Formula	Symmetry	Method	Result	experimental value
Zn2ScCa	P4/mmm, No. 123	r²SCAN	product of resistivity and electron mean free path along the least favourable axis 19.6 ×10⁻¹⁶ Ω m²	-
TaPd8Al2	C2/m	r²SCAN	main component Vzz of the EFG tensor at Ta -6.02 ×10²¹ V/m²; electric field gradient asymmetry η at the tantalum nucleus 0.54; absolute value of eQV_zz/h at the tantalum nucleus 462 MHz; highest-frequency Ta NQR line 95.9 MHz; main component Vzz of the EFG tensor at Al 1.20 ×10²¹ V/m²; electric field gradient asymmetry η at the aluminum nucleus 0.81	-
Al3Au4La2Ge	P-4m2, No. 115	r²SCAN	absolute value of eQV_zz/h at the germanium nucleus 26.8 MHz; highest-frequency Ge NQR line 4.47 MHz	-
PuScNa2Te4	P2/m, No. 10	r2SCAN+rVV10	Pu-site μ_spin magnitude (incl. SOC) 4.77 μB	-
Ag2ScLa2	P4/mbm, No. 127	r²SCAN	shear modulus G 13.1 GPa; Young modulus 36.4 GPa; Poisson's coefficient ν 0.39; crystal density 6.43 g/cm³; bulk modulus B 54.6 GPa; Ranganathan–Ostoja-Starzewski anisotropy index 2.1	-
La6Bi3As2Se	C2/m	r2SCAN+rVV10	ΔHf -1.64 eV atom⁻¹	-
half-Heusler RuZrTe	-	r2SCAN with spin–orbit coupling	energy separation of the spin-split valence bands 0.00 meV; valence-band spin-splitting constant 0.08 eV Å; CB spin splitting 0.00 meV	-
Sn3Pd12Ta	P4/mmm, No. 123	r²SCAN	n(Sn 5p) per atom summed over filled states 2.4; Sn 5p-band center vs. EF (occupied states) -4.53 eV	-
Ni3W2Si	Amm2, No. 38	r²SCAN	atomic volume 12.0 Å³/atom	-
ZrCaAs2	R3m, No. 160	r²SCAN	n(Zr 4d) per atom summed over filled states 2.8; n(As 4s) per atom summed over filled states 1.7; As 4s-band center vs. EF (occupied states) -10.60 eV; n(As 4p) per atom summed over filled states 4.2; As 4p-band center vs. EF (occupied states) -2.54 eV	-
NbTiP	Pnma, No. 62	r²SCAN	400–700 nm absorption cross section per volume of a sphere in water in the small-particle limit 13 μm²/μm³; 700–1350 nm absorption cross section per volume of a sphere in water in the small-particle limit 4.3 μm²/μm³	-
VNbO4	P2_1/c, No. 14	HSE06	largest sphere-integrated V moment magnitude 1.55 μB	-
NaPrSe2O8	P-1, No. 2	r²SCAN	elastic constant C11 120 GPa; elastic constant C12 36.4 GPa; elastic constant C13 29.2 GPa; elastic constant C22 114 GPa; elastic constant C23 34.8 GPa; elastic constant C33 98.5 GPa	-
MoCa2BaN4	Pmn2_1, No. 31	r²SCAN	mh* (∥ a) 0.96 m_0; hole effective mass along c 4.3 m_0; hole effective mass along the b axis 10 m_0	-
InHoSrCl6	P-31c, No. 163	r2SCAN+rVV10	ΔHf -2.36 eV atom⁻¹	-
SrYAgTe3	P21/m	HSE06	theoretical minimum vertical gap between the valence and conduction bands 1.30 eV; theoretical band gap with SOC 1.04 eV; theoretical direct band gap with SOC 1.11 eV	-
C10H2N4O8Pb3	C2/c, No. 15	r2SCAN+rVV10	bulk modulus B 21.1 GPa	-
Zn2TiO4	C2/m	r²SCAN	bulk modulus K 81 GPa	Zn2TiO4 (alloy, Fd-3m): bulk modulus 162 GPa (synchrotron XRD in a diamond-anvil cell)
InCuCa	P-62m, No. 189	r²SCAN	product of resistivity and electron mean free path along the least favourable axis 16.7 ×10⁻¹⁶ Ω m²	-
MnHgF2	R-3m, No. 166	r2SCAN+U+rVV10	onset of interband transitions 1.30 eV; fraction of incident sunlight absorbed by an opaque specimen 67 %; visible light transmission (VLT) through a 10 nm film 46 %; hyperbolic window width 0.00 eV; average interband dielectric loss factor ε″ over the 800–2500 nm band 2.3	-
terbium hexaboride	Pm-3m, No. 221	r²SCAN	mean Bader effective charge QB of Tb 1.87 e; mean Bader effective charge QB of B -0.31 e	-
Pd4RhTi5	P4/mmm, No. 123	r²SCAN	maximum sphere-projected spin moment 0.65 μB	-
ErNa3Cl6	P2_1/c, No. 14	r2SCAN+rVV10	elastic constant C44 11.6 GPa; elastic constant C55 9.4 GPa; elastic constant C66 16.0 GPa; elastic constant C15 -1.2 GPa; elastic constant C25 -0.1 GPa; elastic constant C35 3.8 GPa	-
IrNbTa2	Fm-3m, No. 225	r²SCAN	atomic volume 16.7 Å³/atom	-